DFT results

PBE run on MnWO4 (P63mc) finished: ρ_calc = 3.03 g/cm³, signed distance to the hull of all other phases (positive above) = -33 meV per atom, atomization energy per atom = 6.10 eV/atom; vs experiment: MnWO4 (huebnerite, P2/c): density = 7.18 g/cm³
r2SCAN run on BaSrMn2P4 (Amm2) finished: magnetization M = 0.0 μB/atom
r²SCAN+U+rVV10 run on sodium manganese dioxide (NaMnO₂) (Cmc2₁, no. 36) finished: V/N = 11 A^3/atom; vs experiment: NaMnO2 (C2/m): volume = 10.70 Å³/atom (diffraction)
r2SCAN run on Ca₂ReTcO₆ (P1̄, no. 2) finished: ρ_calc = 6.57 g/cm³, atomization energy per atom = 5.88 eV/atom
PBE run on BaBiO₂I (Cmcm, no. 63) finished: calculated smallest direct band-gap energy Eg,dir = 3.17 eV
r²SCAN+rVV10 run on VNi₈Ga (P4/m, no. 83) finished: E_f = -0.2 eV/atom
r²SCAN+rVV10 run on Li₄YbAs₂ (R3̄m, no. 166) finished: G = 38.9 GPa, Young's modulus = 90 GPa
r²SCAN+U run on Li₃CrF₆ (C2/m, no. 12) finished: ρ_calc = 3.01 g/cm³, signed distance to the hull of all other phases (positive above) = 39 meV per atom
GW (G0W0@r²SCAN) run on CaH(NH2) (Pnma) finished: calculated Eg = 6.3 eV
r2SCAN run on TlTiF₆ (R3̄, no. 148) finished: E_f = -3.0 eV/atom
r2SCAN run on BaZnAs₂ (Imm2, no. 44) finished: V/N = 25 A^3/atom
r2SCAN run on TiSiAs (I4/mmm) finished: V/N = 16 A^3/atom
LDA against the same mixture run on I-copper tungsten sulfide, compare: mixture finished: formation energy with respect to competing phases (LDA) = 101 meV per atom
r²SCAN+rVV10 run on GaRh₃Se₅ (Pmn2₁, no. 31) finished: magnetization M = 0.0 μB/atom
r²SCAN+rVV10 run on K₃NbO₂(O₂)₂ (Imm2, no. 44) finished: E_f = -1.8 eV/atom
constrained RPA (on r²SCAN's bands without spin) run on Cs₂MnF₅ (Cmc2₁, no. 36), bands: r2scan finished: constrained-RPA on-site interaction U for the frontier d manifold = 6.5 eV, cRPA Hund's coupling J for the frontier d bands = 0.46 eV, U/W for the frontier d manifold in the constrained random-phase approximation = 2.83, ratio of the intersite electron-transfer energy cost to the hopping-induced orbital broadening = 15.08
PBEsol run on orthorhombic PdSn finished: magnetization M = 0.0 μB/atom
r²SCANh run on K₃O(N₃) (Cmmm, no. 65) finished: calculated smallest direct band-gap energy Eg,dir = 2.15 eV, ρ_calc = 2.08 g/cm³, signed distance to the hull of all other phases (positive above) = 23 meV per atom
r²SCAN+rVV10 run on WCl6 (R3m) finished: calculated smallest direct band-gap energy Eg,dir = 1.35 eV
PBE linear response run on Fe3Co4As (Im-3m), transition: Curie finished: Weiss temperature from linear-response exchange parameters = 1378 K, magnon band width W_mag (linear-response method) = 1050 meV, spin stiffness D from linear-response theory = 412 meV Å²
r²SCAN+rVV10 run on Ba4PI4F (I222) finished: ρ_calc = 4.54 g/cm³, signed distance to the hull of all other phases (positive above) = 176 meV per atom, atomization energy per atom = 4.02 eV/atom
r²SCAN+rVV10 run on Th3Pt3Bi4 (I-43d) finished: magnetization M = 0.0 μB/atom
r2SCAN run on aluminum oxyhydroxide (AlO(OH)) (Fdd2, no. 43) finished: ρ_calc = 3.58 g/cm³, signed distance to the hull of all other phases (positive above) = 37 meV per atom, atomization energy per atom = 5.36 eV/atom; vs experiment: AlO(OH) (diaspore, Pnma): density = 3.4 g/cm³ (specific gravity)
r²SCANh run on Sr2BN2H (Cmcm) finished: calculated Eg = 3.2 eV
r²SCAN+D4 run on ordered Hf₀.₂Ti₀.₈Te₂ (P3̄m1, no. 164) finished: E_f = -0.9 eV/atom
PBE0 run on rubidium hexafluorohafnate (Rb₂HfF₆) (P3̄m1, no. 164) finished: calculated Eg = 10.1 eV
r2SCAN run on lithium aluminum hexahydride (Li₃AlH₆) (Pnn2, no. 34) finished: magnetization M = 0.0 μB/atom
PBEsol+DMFT at 600 K run on tetragonal BiCoO3 (P4mm), double counting: following, kelvin: 600 finished: relative spectral weight of the magnetic ions at the poorer edge of that gap = 0.0 %
r²SCAN+rVV10 run on TlMgPS4 (I222) finished: E_f = -0.8 eV/atom
r²SCAN+rVV10 run on LiBiBr₆ (R3̄, no. 148) finished: magnetization M = 0.0 μB/atom
PBE run on silver metaphosphate (AgPO₃) (P4₁, no. 76) finished: ρ_calc = 2.83 g/cm³, atomization energy per atom = 4.58 eV/atom
r2SCAN run on LiEuBrCl2 (Pnma) finished: E_f = -2.3 eV/atom